Calculated properties

compound & symmetry & case & theory & remark & result & experimental value \\
\hline
hexagonal In$_2$GaAlS$_6$ & P$\bar{6}$m2 & - & GGA-PBEsol & - & cell parameter a 3.948 Å; length of lattice vector c 15.30 Å; crystal density 4.171 g/cm^3; mean nearest-neighbour (NN) spacing 2.429 Å; shortest bond length from S to its first coordination sphere 2.279 Å; longest S bond length in the first coordination shell 2.655 Å & - \\
cubic BiFeO$_3$ & Pm$\bar{3}$m & - & GGA-PBE & - & DOS near E$_F$ (about ±0.2 eV) 0.520 states/eV per atom; spin polarization near the Fermi level -61.17 %; largest single-site spin moment (m$_{max}$) 2.285 Bohr magnetons & BiFeO3 (R3c): ordered moment = 3.8 μB (for Fe, approximate) \\
trigonal ordered In$_{0.5}$Al$_{0.5}$N & P3m1 & - & PBE+D3(BJ) & - & volume 13 Å³ per atom & - \\
cubic HfWSi & F$\bar{4}$3m & - & r²SCAN & - & volume 19 Å³ per atom & - \\
orthorhombic TiGeSi & F222 & - & GGA-PBE & - & DOS near E$_F$ (about ±0.2 eV) 0.365 states/eV per atom & - \\
rhombohedral H$_2$ZrTeO$_6$ & R$\bar{3}$ & under 4 GPa & HSE06@PBE & - & calculated minimum direct band gap 5.233 eV & - \\
trigonal Sn$_3$Se$_2$Te & P$\bar{3}$m1 & (0001)-plane biaxial strain: +1.5%, cell clamped out of plane & GGA-PBE & - & strain energy E$_s$ 4.127 meV atom⁻¹; average in-plane stress (σ$_{xx}$ + σ$_{yy}$)/2 (tensile > 0) 1.474 GPa & - \\
tetragonal ordered Ge$_{0.1}$Si$_{0.9}$ & I$\bar{4}$m2 & - & GGA-PBEsol & - & crystal density 2.667 g/cm^3; mean nearest-neighbour (NN) spacing 2.357 Å; cell parameter a 3.856 Å; length of lattice vector c 27.25 Å; average distance from the Ge site to its 4 nearest neighbors 2.385 Å & - \\
orthorhombic TaTi$_3$Si$_3$Ge & Pmm2 & biaxially strained by +1.2% in the (001) plane & GGA-PBEsol & - & DOS near E$_F$ (about ±0.2 eV) 0.613 states/eV per atom; strain energy E$_s$ 1.987 meV atom⁻¹; average in-plane stress (σ$_{xx}$ + σ$_{yy}$)/2 (tensile > 0) 1.829 GPa & - \\
rhombohedral Zr$_4$WC$_5$ & R$\bar{3}$m & uniaxially strained by -3% along [0001] & GGA-PBEsol & - & volume 12 Å³ per atom & - \\
MgGeSn4O6 & P4mm & at 1.5 GPa & rev-vdW-DF2 & - & directionally averaged hole effective mass (harmonic mean) 1.577 m_0 & - \\
triclinic HfSiGe$_2$O$_8$ & P$\bar{1}$ & - & GGA-PBE & - & conduction-band effective mass 0.33 m_0 & - \\
wurtzite CdSe & - & biaxially strained by +2.4% in the (0001) plane & r²SCAN & without LO-TO splitting & maximum zone-center phonon frequency (no LO-TO splitting) 181 cm⁻¹ & - \\
hexagonal NbMoS$_4$ & P$\bar{6}$m2 & - & LDA & - & volume 18 Å³ per atom & - \\
δ-TaN & - & - & LDA & doubtful & DOS near E$_F$ (about ±0.2 eV) 0.370 states/eV per atom & - \\
MgLi5P & P4/mmm & - & PET-OMat-S (machine-learned potential) & without LO-TO splitting & maximum zone-center phonon frequency (no LO-TO splitting) 427 cm⁻¹ & - \\
rhombohedral ScBi$_2$FeO$_6$ & R3 & biaxially strained by +2.25% in the (0001) plane & GGA-PBEsol & not the ground state & largest single-site spin moment (m$_{max}$) 3.691 Bohr magnetons; strain energy E$_s$ 11.38 meV atom⁻¹; average in-plane stress (σ$_{xx}$ + σ$_{yy}$)/2 (tensile > 0) 6.111 GPa & - \\
monoclinic SrLuAl$_4$Ge$_4$ & P2/m & biaxially strained by +1.6% in the (001) plane & GGA-PBE & - & cell parameter a 7.032 Å; lattice constant b 4.332 Å; length of lattice vector c 7.365 Å; crystal density 4.893 g/cm^3; mean nearest-neighbour (NN) spacing 2.663 Å; shortest bond length from Al to its first coordination sphere 2.544 Å & - \\
hexagonal ordered In$_{0.5}$Ga$_{0.5}$Te & P$\bar{6}$m2 & - & MACE-MPA-0+D3(BJ) (machine-learned potential) & - & Voigt–Reuss–Hill shear modulus 14.90 GPa; VRH Young's modulus 37.49 GPa; stiffness matrix element C11 57.03 GPa; stiffness matrix element C12 24.17 GPa; stiffness matrix element C13 12.00 GPa; stiffness matrix element C33 34.18 GPa & - \\
orthorhombic MgCo$_3$Ni$_3$Sn$_6$ & Cmm2 & biaxially strained by +1.6% in the (001) plane & PET-OMat-S (machine-learned potential) & - & volume 17 Å³ per atom & - \\
trigonal ordered MoS$_{1.5}$Se$_{0.5}$ & P3m1 & (0001)-plane biaxial strain: +3%, cell clamped out of plane & GGA-PBEsol & - & calculated energy band gap 0.3 eV & MoS1.5Se0.5 (alloy, P63/mmc): optical gap = 1.79 eV (1 layer, photoluminescence) \\
zinc-blende InP & F-43m & -2% biaxial strain in the (001) plane & LDA & - & calculated energy band gap 0.5 eV & unstrained InP (cubic, F-43m): band gap = 1.34 eV (293 K) \\
rhombohedral PtNi$_3$Al$_4$ & R3 & - & PET-OMat-S (machine-learned potential) & - & formation enthalpy -0.7 eV atom⁻¹ & - \\
monoclinic ordered Sn$_{0.5}$Si$_{0.5}$O$_2$ & P2 & biaxially strained by -1% in the (001) plane & GGA-PBE & - & volume 15 Å³ per atom & - \\
trigonal Na$_2$NiGeO$_4$ & P$\bar{3}$m1 & - & GGA-PBEsol & - & magnetization M 0.1 Bohr magnetons per atom & - \\
monoclinic PdPt$_3$Ge$_2$Si$_2$ & Pm & - & GGA-PBE & - & DOS near E$_F$ (about ±0.2 eV) 0.263 states/eV per atom & - \\
trigonal InGaAlP$_3$ & P3m1 & - & GGA-PBEsol & - & volume 22 Å³ per atom & - \\
rhombohedral ordered In$_{0.8}$Al$_{0.2}$Sb & R3m & - & LAK & - & formation enthalpy -0.3 eV atom⁻¹ & - \\
monoclinic Ga$_5$AlP$_5$As & Cm & under 0.5 GPa & LDA & doubtful & conduction-band effective mass 0.24 m_0 & - \\
tetragonal TaSbSe$_5$ & I4mm & - & PET-OMAD-S (machine-learned potential) & - & volume 45 Å³ per atom & - \\
monoclinic InGa$_2$AlO$_6$ & Cm & biaxially strained by -0.8% in the (001) plane & GGA-PBE & - & conduction-band effective mass 0.23 m_0 & - \\
MnCoNi2 & Pmmm & - & GGA-PBE & not the ground state & calculated energy band gap 0.0 eV & - \\